Computed values

Compound & Space group & System & lab value & Theory & Remark & Result \\
\hline
TiNi4Al & F-43m & - & - & MEAM (force field) & - & volume per atom 12.3 Å³/atom \\
HS & P41212 & - & - & r2SCAN+rVV10 & - & lattice constant a 4.300 Å; length of lattice vector c 13.61 Å; mass per unit volume 1.746 g cm⁻³; average nearest-neighbor distance ⟨d_NN⟩ 1.356 Å; smallest separation between any hydrogen atom and another atom 1.356 Å \\
ordered K0.5Na0.5GaTe2 & I422 & +2% uniaxial deformation along [110], cell otherwise fixed & - & MACE-MPA-0 (machine-learned potential) & - & softest optical mode frequency at q = 0 (negative if unstable) 25.55 1/cm \\
ZrSiTe & P4/nmm & cell parameters taken from ZrGeTe & - & DFT (r2SCAN) & - & calculated band-gap energy 0.00 eV \\
PbZnS2 & R-3m & at 4 GPa & - & DFT-PBE & - & volume per atom 20.3 Å³/atom \\
ordered AlTa0.5Nb0.5N2O & P1 & uniaxial [100] strain of -0.8% & - & DFT-PBE & - & lattice constant a 5.408 Å; unit-cell parameter b 5.845 Å; length of lattice vector c 5.854 Å; mass per unit volume 4.186 g cm⁻³; average nearest-neighbor distance ⟨d_NN⟩ 1.836 Å; shortest N–neighbor distance in the first coordination shell 1.864 Å \\
FeMnVO6 & P42nm & - & - & PBE+U & - & magnetic moment 0.22 Bohr magnetons per atom \\
InGaAl2N4 & P3m1 & - & - & DFT-PBE & doubtful & ⟨ε_∞⟩ 5.826; long-wavelength index of refraction (isotropic average) 2.414 \\
KCu3VS4 & P-43m & - & - & DFT-PBEsol & - & mass per unit volume 3.684 g cm⁻³; average nearest-neighbor distance ⟨d_NN⟩ 2.307 Å; lattice constant a 5.691 Å; avg. NN distance at the V site (4 neighbors) 2.172 Å \\
WFe2 Laves phase & - & - & - & revPBE & doubtful & calculated band-gap energy 0.00 eV \\
rock-salt CrN & Fm-3m & - & ordered moment 2.4 μB (for Cr, in the orthorhombic phase below the Néel point, by neutron diffraction) & DFT-PBEsol & not the ground state & N(E) within ~0.2 eV of E_F 1.259 states/eV per atom; mean Fermi speed 2.161 10⁵ m/s; spin polarization ratio near the Fermi energy 69.02 %; max. atomic spin moment m_s 2.216 μ_B \\
hexagonal Mg2Ni & P6222 & - & a = 5.212, c = 13.247 Å (hexagonal), density 3.43 g/cm³ (hexagonal, calculated from unit cell) & DFT (LDA) & - & lattice constant a 5.077 Å; length of lattice vector c 12.90 Å; mass per unit volume 3.712 g cm⁻³; average nearest-neighbor distance ⟨d_NN⟩ 2.583 Å; smallest separation between any nickel atom and another atom 2.538 Å \\
Cd2TiSiO6 & P4/mmm & - & - & DFT-PBE & - & calculated E_g (direct) 0.284 eV \\
Te & Pm-3m & - & - & DFT-PBE & - & N(E) within ~0.2 eV of E_F 0.584 states/eV per atom; mean Fermi speed 15.46 10⁵ m/s \\
Pt3CoGeSi3 & Pm & -0.5% isotropic strain within the (001) plane & - & DFT (r2SCAN) & - & N(E) within ~0.2 eV of E_F 0.272 states/eV per atom; E_strain 0.776 meV/atom; average in-plane stress (σ_xx + σ_yy)/2 (tensile > 0) -1.618 GPa \\
FeCoNi & I4mm & - & - & revTPSS & - & N(E) within ~0.2 eV of E_F 1.005 states/eV per atom; mean Fermi speed 2.778 10⁵ m/s; spin polarization ratio near the Fermi energy -70.02 %; max. atomic spin moment m_s 2.684 μ_B \\
InGaAsBi & Pmm2 & cell parameters taken from InGaAsSb & - & DFT-PBEsol & - & modulus of rigidity (Hill average) 19.46 GPa; aggregate Young's modulus Y (VRH) 52.64 GPa; Poisson's ratio (Voigt–Reuss–Hill average) 0.352; isotropic aggregate V_P 3.533 km/s; transverse acoustic velocity v_T in polycrystalline form 1.686 km/s; Debye temperature Θ_D from the average sound velocity 185.0 K \\
AgAu3O2 & R-3m & -0.75% isotropic strain within the (0001) plane & - & revPBE & - & volume per atom 18.8 Å³/atom \\
Li4FeNi3O8 & R-3m & - & - & PBE+U & - & volume per atom 8.9 Å³/atom \\
VAl3 & I4/mmm & cell parameters taken from TiAl3 & - & DFT-PBE & - & calculated band-gap energy 0.00 eV \\
Ga2CS & P3m1 & - & - & DFT-PBEsol & doubtful & electron effective mass 0.38 m_0 \\
CsRbH2 & P4/mmm & - & - & PBE+SOC & - & electron effective mass 0.45 m_0 \\
PdTe2 & P-3m1 & (0001)-plane biaxial strain: +3.6%, cell clamped out of plane & - & RPBE & - & N(E) within ~0.2 eV of E_F 0.496 states/eV per atom; mean Fermi speed 5.609 10⁵ m/s; E_strain 25.76 meV/atom; average in-plane stress (σ_xx + σ_yy)/2 (tensile > 0) 4.070 GPa \\
W & - & - & - & DFT-PBEsol & - & mean Fermi speed 8.128 10⁵ m/s \\
CdSbScS4 & I-4 & - & - & DFT-PBE & - & calculated E_g (direct) 1.365 eV \\
ZrHf2N4 & R3m & - & - & rev-vdW-DF2 & doubtful: it includes the strain energy of another functional's geometry & ΔE_f -1.84 eV atom⁻¹ \\
Cu2ZnSnO4 & P-3m1 & at 2 GPa & - & DFT (LDA) & - & (V − V_0)/V_0 -1.665 % \\
LaAl3O6 & R3 & - & - & MACE-MPA-0 (machine-learned potential) & - & incompressibility 188 GPa \\
Si2N2O & Cmc21 & +1.5% isotropic strain within the (010) plane & - & DFT-PBE & doubtful & E_strain 5.670 meV/atom \\
Ca3PbF8 & Cmmm & - & - & GLLB-SC & - & electron effective mass 1.27 m_0 \\
PbZnSe2 & P-6m2 & - & - & B3LYP & doubtful: the step to a band edge, which was taken from another method's bands, may not hold here & calculated band-gap energy 0.94 eV \\
ordered Ge1.5Si1.5N4 & C2 & uniaxial [001] strain of -1.2% & - & DFT (LDA) & - & E_strain 0.936 meV/atom; stress along the uniaxial loading direction (positive for tension) -2.375 GPa \\